B4 Cr1 Y1 (No. 55), spin polarisation off by DFT (r2SCAN) => computed smallest valence-to-conduction band separation at the same k-point 0.38 eV; vs expt.: B4 Cr1 Y1 (orthorhombic B4 Cr1 Y1 type, Pbam): band gap 0.2 eV (300 K, X-ray absorption and emission spectroscopy)
Ba1 F6 K1 Y1 (No. 216) by hybrid DFT (HSE06) => computed smallest valence-to-conduction band separation at the same k-point 8.17 eV
F19 Mn4 Rb8 (No. 221) by hybrid DFT (HSE06) => computed smallest valence-to-conduction band separation at the same k-point 4.27 eV, D_calc 3.53 g/cm3
CsHSO4·H2O (No. 4) by hybrid DFT (HSE06) => computed smallest valence-to-conduction band separation at the same k-point 7.34 eV
Cr1 K1 Te1 (No. 129) by hybrid DFT (HSE06) => computed smallest valence-to-conduction band separation at the same k-point 1.03 eV
ThNF (P4/nmm) by hybrid DFT (HSE06) => computed smallest valence-to-conduction band separation at the same k-point 4.47 eV, D_calc 8.93 g/cm3, energy relative to competing phases 116 meV/atom; vs expt.: ThNF (R-3m): band gap 3.0 eV (approximate experimental value)
strontium copper oxychloride (Sr2CuO2Cl2) (No. 139) by DFT (r2SCAN) => computed smallest valence-to-conduction band separation at the same k-point 1.24 eV
GaSbO4 (I41md) by hybrid DFT (HSE06) => computed smallest valence-to-conduction band separation at the same k-point 2.84 eV
cesium hexafluorohafnate (Cs2HfF6) (No. 63) by hybrid DFT (HSE06) => computed smallest valence-to-conduction band separation at the same k-point 8.87 eV
Cu2 Sr1 Te2 (No. 164) by hybrid DFT (HSE06) => computed smallest valence-to-conduction band separation at the same k-point 1.98 eV
Cu1 In1 S4 Sc2 (No. 63) by hybrid DFT (HSE06) => computed smallest valence-to-conduction band separation at the same k-point 0.98 eV
O4 Sb1 Sc1 (No. 88) by DFT (r2SCAN) => computed smallest valence-to-conduction band separation at the same k-point 3.32 eV
cadmium fluoride (CdF2) (No. 136) by hybrid DFT (HSE06) => computed smallest valence-to-conduction band separation at the same k-point 4.98 eV, D_calc 5.37 g/cm3; vs expt.: CdF2 (Fm-3m): smallest direct gap 8.4 eV, density 6.382 g/cm³ (293 K)
Ag3 Bi2 Cs3 (No. 166) by DFT (PBE) => computed smallest valence-to-conduction band separation at the same k-point 1.39 eV
Cl6 Cs2 Sb1 Tl1 (No. 148) by hybrid DFT (HSE06) => computed smallest valence-to-conduction band separation at the same k-point 2.40 eV
Ge1 I1 O6 Rb1 (No. 149) by hybrid DFT (HSE06) => computed smallest valence-to-conduction band separation at the same k-point 4.87 eV, D_calc 4.47 g/cm3, energy relative to competing phases 16 meV/atom
Mg1 Te4 Zn3 (No. 115) by hybrid DFT (HSE06) => computed smallest valence-to-conduction band separation at the same k-point 2.45 eV; vs expt.: Mg1 Te4 Zn3 (alloy, F-43m): band gap 2.4 eV (UV-vis-NIR transmittance)
Li2 Mg1 S2 (No. 164) by r2SCANh => computed smallest valence-to-conduction band separation at the same k-point 4.99 eV, D_calc 2.12 g/cm3, energy relative to competing phases 24 meV/atom
Na2AgAs (Cmcm) by hybrid DFT (HSE06) => computed smallest valence-to-conduction band separation at the same k-point 1.25 eV
RbNaSb2O6 (C2/m) by r2SCAN+rVV10 => computed smallest valence-to-conduction band separation at the same k-point 3.62 eV
HgS (Cmcm) by hybrid DFT (HSE06) => computed smallest valence-to-conduction band separation at the same k-point 2.90 eV; vs expt.: HgS (α (cinnabar, hexagonal), P3121): band gap 2.0 eV
Cs3 Ni1 O4 (No. 121) by r2SCAN+U => computed smallest valence-to-conduction band separation at the same k-point 0.68 eV
Ba1 O6 Pb1 Se1 Si1 (No. 1) by hybrid DFT (HSE06) => computed smallest valence-to-conduction band separation at the same k-point 5.12 eV
S3 Sn1 Sr1 (No. 62) by hybrid DFT (HSE06) => computed smallest valence-to-conduction band separation at the same k-point 1.89 eV